First-principles data

Crystal, Symmetry, System, Theory, Remark, Calculated band-gap energy [eV], observed
monoclinic NbSb2 (110) surface, C2/m, 10.0 Å film, GGA-PBEsol, -, 0.0, -
SiO2, Pna21, "(100) surface, 10.2 Å film", HSE06@PBE, -, 4.2, bulk SiO2 (phase not stated): band gap = 9.0 eV (indirect)
monoclinic HfGeSi4N8, Pm, -, GFN1-xTB (tight binding), -, 2.1, -
monoclinic In2AlGaP4 (010) surface, Cm, 8.1 Å film, PBE0@PBE, -, 2.7, "bulk Al0.25Ga0.25In0.5P (alloy, F-43m): band gap = 2.25 eV (disordered alloy, at direct-indirect crossover composition)"
matlockite-type PbFBr, -, "isolated sheet, 1 layer", HSE06@PBE, -, 4.0, -
NiAs-type CrSb (10-10) surface, P6_3/mmc, 7.0 Å film, LDA, -, 0.0, "bulk CrSb (P63/mmc): band gap = 0 eV (a metal, no gap)"
tetragonal Ba2SO, P4/mmm, -, HSEsol, -, 2.7, -
zircon-type LuVO4, -, -, r²SCAN, -, 3.2, band gap = 3.8 eV (single crystal)
Cd3STe2, I-4m2, "(100) surface, 6.8 Å film", GGA-PBE, -, 1.2, -
Sc3InGa2N6, R3, -, GGA-PBE, -, 1.8, -
triclinic Sn4Se5S3, P1, -, PBE0, -, 2.9, -
YInGa3Al3N8, Pm, -, HSE06@PBE, -, 3.1, -
wurtzite CdO, P6_3mc, -, HSE06, -, 1.1, CdO (Fm-3m): optical gap = 2.2 eV
In4S3Te3, Cm, "sheet, 2 layers", PBE+D3(BJ), doubtful: the gap is so narrow that the bands may be crossed or inverted, 0.1, -
rhombohedral InAlO3, R32, -, HSE06, -, 4.2, -
ilmenite NaSbO3 (11-20) surface, R-3, 10.7 Å film, optB88-vdW, -, 2.1, "bulk NaSbO3 (ilmenite, R-3): band gap = 3.6 eV"